With DFT-PBEsol, we obtain for YGeTaO6 in P312 a VRH shear modulus G of 74.77 GPa, a VRH-averaged elastic modulus E of 195.0 GPa, an elastic constant C11 of 314.8 GPa, an elastic constant C12 of 146.6 GPa and an elastic constant C13 of 109.0 GPa.
Calculations on CaIr2In2 in I4/mmm with TPSS yield a near-Fermi-level density of states (DOS, window half-width ≈ 0.2 eV) of 0.450 states/eV per atom.
Calculations on In4AlN4Sb in R3m (+2% biaxial strain in the (0001) plane) with DFT-PBEsol yield a cell volume per atom of 17.6 Å3/atom.
Calculations on zirconium orthogermanate in Cmmm with DFT-PBEsol yield a lowest optical phonon frequency at Γ (imaginary shown as negative) of 122.8 cm⁻¹, a direction-averaged optical dielectric constant of 4.937 and a direction-averaged n(0) of 2.222.
Calculations on nickel tungsten oxide in P2/c (parallel spins) with DFT-PBEsol yield a largest local spin magnetic moment μ_spin of 1.499 μB. In the lab, NiWO4 (P2/c) shows an ordered moment of 2.25 μB (for Ni, by neutron diffraction, on a single crystal).
Calculations on rock-salt calcia (biaxially strained by -1.2% in the (110) plane) with HSE12 yield a calculated lowest direct band-gap energy E_dir of 6.194 eV, a hole effective mass (harmonic mean over directions) of 0.833 m_0, a strain energy of 3.214 meV per atom and a direction-averaged in-plane stress σip (positive for tension) of -3.172 GPa. As measured, unstrained CaO (NaCl type, Fm-3m) has a smallest direct gap of 6.88 eV (single crystal, 2 K, direct gap at X point).
Calculations on Sc3GaSe3S3 in R3 with hybrid DFT (HSE06) yield a calculated electronic band gap of 1.71 eV.
Calculations on C5H4Br2OS2 in C2/c (pressure: 3 GPa) with evGW0@r²SCAN yield a calculated lowest direct band-gap energy E_dir of 4.121 eV.
Calculations on Mn6IrCo in P4/mmm with DFT (LDA) yield a near-Fermi-level density of states (DOS, window half-width ≈ 0.2 eV) of 1.352 states/eV per atom.
With rSCAN, we obtain for Ga2TeSe in P-6m2 a calculated lowest direct band-gap energy E_dir of 0.639 eV. Experiment gives GaTe0.5Se0.5 (alloy, monoclinic, C2/m) a band gap of 1.8 eV (nanostructure, photoluminescence).
Calculations on Pb4Po3Te in Pm-3m with DFT (r2SCAN) yield a calculated lowest direct band-gap energy E_dir of 0.618 eV.
With TPSS, we obtain for Sr4Pb3O10 in I4/mmm (in the unit cell of Sr4Sn3O10) a calculated electronic band gap of 0.50 eV.
With DFT (r2SCAN), we obtain for TiSi2O6 in C222 (pressure: 5 GPa) a cell volume per atom of 15.0 Å3/atom.
With HSE06+D3, we obtain for zirconium triselenide in P21/m (shear strain of +0.75% between the [010] and [100] directions) a calculated lowest direct band-gap energy E_dir of 1.353 eV, a strain energy of 0.111 meV per atom and a stress in shear of 0.201 GPa.
Calculations on Ru2NiSi2 in P3m1 with DFT-PBEsol yield an E_f of 0.00 eV atom⁻¹.
Calculations on L21 TiCo2Al (uniaxial [001] strain of +3%, laterally clamped) with LDA+SOC yield a net magnetization of 0.13 μB/atom. Experimentally, unstrained TiCo2Al (L2_1, Fm-3m) has a saturation moment per atom of 0.175 μB.
Calculations on In3Ga5As8 in R3m (R3m ordered phase, 25% dissimilar pairs) with DFT (r2SCAN) yield a cell volume per atom of 24.9 Å3/atom.
Calculations on HfZr2S3Se3 in R3 (uniaxial [11-20] strain of -1.5%, laterally clamped) with r²SCAN+D3(BJ) yield a hole effective mass (harmonic mean over directions) of 0.318 m_0, a strain energy of 2.398 meV per atom and a uniaxial stress σ (positive in tension) of -2.060 GPa.
Calculations on gallium sesquiselenide in P61 (biaxially strained by -0.5% in the (10-10) plane) with PET-OMat-S (machine-learned potential) yield a cell volume per atom of 26.2 Å3/atom. Experiment gives unstrained Ga2Se3 (Cc) a volume of 24.56 Å³/atom (diffraction).
With rVV10, we obtain for HfZrPtTe6 in Cm (remark: doubtful: the gap is so narrow that the bands may be crossed or inverted) a calculated electronic band gap of 0.03 eV.
With hybrid DFT (HSE06), we obtain for Hf3Pd2In3 in P-62m a calculated electronic band gap of 0.00 eV.
Calculations on LaYCu2Ni2 in P-3m1 with DFT (r2SCAN) yield an E_f of -0.27 eV atom⁻¹.
With DFT (r2SCAN), we obtain for RbIrSbO6 in P312 a lattice parameter a of 5.268 Å, a c-axis lattice parameter of 6.341 Å, a calculated density of 5.399 g/cm3, a mean nearest-neighbour (NN) spacing of 2.057 Å, a shortest Sb nearest-neighbour distance of 2.005 Å and a distance from Sb to its farthest first-shell neighbor of 2.005 Å.
Calculations on LaCuGeI in R-3m with r²SCAN+D3(BJ) yield a cell volume per atom of 27.5 Å3/atom.